Computed values

formula; space group; system; method; volume per atom [Å^3/atom]; measured
Hf₂TaC₃; I4/mmm, #139; -; rSCAN; 12.0; -
hcp Co; P6₃/mmc, #194; -; AM05; 10.3; volume = 11.07 Å³/atom (diffraction)
ordered Hf₀.₅Zr₀.₅O₂; P4̄m2, #115; -; PET-MAD-S 1.6 (machine-learned potential); 11.2; -
wurtzite CdS; -; -; DFT-r2SCAN; 25.5; volume = 25.12 Å³/atom (diffraction)
Ge; R-3; at 8 GPa; Tersoff (force field); 19.0; Ge (Fd-3m) at ambient pressure: volume = 22.63 Å³/atom (298 K, diffraction)
In₂PBi; R3m, #160; -; DFT-PBE; 33.2; -
Fe₄CoPdNi₂; Amm2, #38; (001) in-plane biaxial strain of +3%; DFT-PBEsol; 11.9; -
PdNiSi2; Pmn21; -3% biaxial strain in the (100) plane; DFT-PBE; 13.4; -
SrTi₂HfO₆; P4/mmm, #123; -; SevenNet-l3i5 (machine-learned potential); 11.6; -
LiAlH4; P-43m; -; DFT-PBEsol; 10.7; LiAlH4 (P21/c): volume = 11.47 Å³/atom (diffraction)
Sn₂AsI; R3̄m, #166; at p = 6 GPa; DFT (LDA); 25.9; -
NiAl; P2₁3, #198; -; DFT-PBEsol; 12.0; NiAl (Pm-3m): volume = 11.96 Å³/atom (diffraction)
zincblende ZnS; F4̄3m, #216; -; MS2; 19.6; volume = 19.09 Å³/atom (diffraction)
MgS; R3m, #160; -; PBE+D3(BJ); 22.7; MgS (Fm-3m): volume = 17.61 Å³/atom (diffraction)
TaVC; P3m1, #156; -; DFT-r2SCAN; 12.4; -
RhIrO4; Cmmm; -1% biaxial strain in the (100) plane; PW91; 10.6; -
SnSb₂Se₂Te₂; R3̄m, #166; (0001) in-plane biaxial strain of -0.8%; PET-OMat-S (machine-learned potential); 28.7; -
Sr₂IrO₄; I4/mmm, #139; -; CHGNet 0.3.0 (machine-learned potential); 14.3; Sr2IrO4 (I41/acd): volume = 13.89 Å³/atom (diffraction)
TiSi₃O₈; P4̄m2, #115; ordered, space group P4̄m2; DFT-r2SCAN; 18.6; -
V₄Ni₄SnSi₃; P4̄3m, #215; -0.8% strain applied along the [111] axis; MACE-MPA-0 (machine-learned potential); 14.5; -
Sr₂Ca₂As₂O; Cmm2, #35; (100) in-plane biaxial strain of -1%; DFT-PBEsol; 24.2; -
Ag₄TeO₅; P1̄, #2; (010) in-plane biaxial strain of -1%; SevenNet-l3i5 (machine-learned potential); 14.8; -
NaSb; Fd3̄m, #227; -; PET-OMat-S (machine-learned potential); 28.2; NaSb (P21/c): volume = 29.80 Å³/atom (diffraction)
La₂Ni₄Zn₃Ge₃; P6/mmm, #191; -; SevenNet-0 (machine-learned potential); 17.0; -